DFT results

r2SCAN+SOC run on HfRh in Pmma (remark: doubtful: it includes the strain energy of another functional's geometry) finished: enthalpy of formation = -0.88 eV per atom [experiment: HfRh (Pm-3m): formation enthalpy = -192 kJ/mol (give or take 0.023)]
DFT-LDA run on YWN₃ in P2₁/m, monoclinic (remark: doubtful: it includes the strain energy of another functional's geometry) finished: enthalpy of formation = -1.33 eV per atom
HSE06 hybrid DFT run on TaSn₃S₅Te₂Se in Pm, monoclinic (remark: doubtful: it includes the strain energy of another functional's geometry) finished: enthalpy of formation = -0.45 eV per atom
GGA-PBEsol run on Al3BP3Sb in Amm2 finished: enthalpy of formation = -0.28 eV per atom
r2SCAN meta-GGA run on AlInS2Se in Cc finished: enthalpy of formation = -0.95 eV per atom
PET-OMat-S+D3(BJ) (machine-learned potential) run on Na₃RbAg₂Bi₂ in Pm, monoclinic finished: enthalpy of formation = -0.22 eV per atom
PET-OMAD-S (machine-learned potential) run on TiNbAlC in P-6m2, hexagonal finished: enthalpy of formation = -0.69 eV per atom
PET-MAD-S 1.6 (machine-learned potential) run on V₆CN₅ in Amm2, orthorhombic finished: enthalpy of formation = -0.98 eV per atom